crystal; symmetry; case; functional; theoretical minimum direct band gap [eV]; experimental value
Cu1 S3 Ta1; Pnma; +2.4% biaxial strain in the (001) plane, other dimensions held; PBE0; 2.035; unstrained Cu1 S3 Ta1 (Pnma): band gap 1.24 eV (photoluminescence)